Simulation summary

DFT-HSE06 gives a (010)-oriented surface of O<sub>3</sub>SnZn (space group No. 30) (15.6 Å film) a calculated band gap of 2.54 eV. As measured, bulk O3SnZn (R-3) has an optical gap of 3.7 eV (at an unstated temperature, by optical absorption). DFT-PBEsol predicts that a neutral C interstitial in Nb8Rh (space group I4/mmm) (27-atom cell) has a DOS near E<sub>F</sub> (about ±0.4 eV) of 0.801 states/eV per atom.